DFT-PBEsol run on tetragonal InP (P42/mnm) finished: V/N = 27 Å^3/atom [lab value: InP (F-43m): volume 25.03 Å³/atom (diffraction)]
DFT-r2SCAN run on monoclinic La3PSe2 (010) surface (C2/m), thickness t = 19.1 Å finished: average distance from each atom to its closest neighbor = 2.971 angstrom, distance between the top and bottom atomic planes of the slab = 17.20 angstrom, separation of the closest pair of atoms = 2.913 angstrom
SCAN+rVV10 run on LaPdBi2 (P4/nmm), (100) surface, 9.3 Å film finished: WF = 3.8 eV
DFT-PBEsol run on orthorhombic MnFe4Ni (010) surface (Amm2), thickness t = 5.7 Å finished: computed band gap E_g = 0.0 eV